DFT results

ordered In0.375Al0.625N (P3m1), +4.5% uniaxial strain along [0001]; DFT (PBEsol) (remark: doubtful: the gap is so narrow that the bands may be crossed or inverted); calculated smallest direct gap 0.072 eV
Li2NaBi (Fm-3m); DFT (LDA); calculated smallest direct gap 0.761 eV
InGaS2 (P-6m2); r2SCAN+D3(BJ); calculated smallest direct gap 1.526 eV
2H-tungsten diselenide (P63/mmc), +1.5% shear strain between [1-100] and [0001]; B3PW91; calculated smallest direct gap 2.598 eV; vs lab value: unstrained WSe2 (2H, P63/mmc): smallest direct gap 1.73 eV
Sn5S8Se2 (P3m1); HSE06@PBE; calculated smallest direct gap 1.861 eV
wurtzite magnesium telluride (P63mc), started as wurtzite; DFT (PBEsol); calculated smallest direct gap 2.386 eV; vs lab value: band gap 3.49 eV (β, wurtzite, direct)
CALYO (I4mm); PBE0@PBE; calculated smallest direct gap 6.744 eV
hexagonal LaCl3 (P63/m); DFT (LDA); calculated smallest direct gap 4.001 eV; vs lab value: band gap 7.0 eV
HgBe3S2Se2 (P3m1); HSE06@PBE; calculated smallest direct gap 2.418 eV
ordered Ga0.5Al0.5N (R-3m), +2% biaxial strain in the (0001) plane; PW91; calculated smallest direct gap 2.435 eV
thiogallate-type cadmium thioaluminate, +2% biaxial strain in the (110) plane, other dimensions held; HSE06@PBE; calculated smallest direct gap 3.858 eV; vs lab value: unstrained CdAl2S4 (I-4): band gap 3.94 eV (single crystal, 85 K, transmittance and reflectance)
Cd4Hg4Te7Se (P3m1), +0.8% biaxial strain in the (10-10) plane; PW91 (remark: doubtful: the gap is so narrow that the bands may be crossed or inverted); calculated smallest direct gap 0.096 eV
Cd4HgSe5 (I-4m2); hybrid DFT (HSE06); calculated smallest direct gap 1.103 eV
Hf4Zr2SiGeO16 (P-4m2); DFT (r2SCAN); calculated smallest direct gap 4.475 eV
wurtzite GaP (P63mc), +2.4% uniaxial strain along [11-20], other dimensions held; PBE0@PBE; calculated smallest direct gap 2.422 eV; vs lab value: GaP (P63mc): band gap 2.19 eV (nanostructure, film, 10 K, photoluminescence excitation)
Li3Bi (P63/mmc), +2.4% uniaxial strain along [11-20]; GW (G0W0 from PBE); calculated smallest direct gap 1.391 eV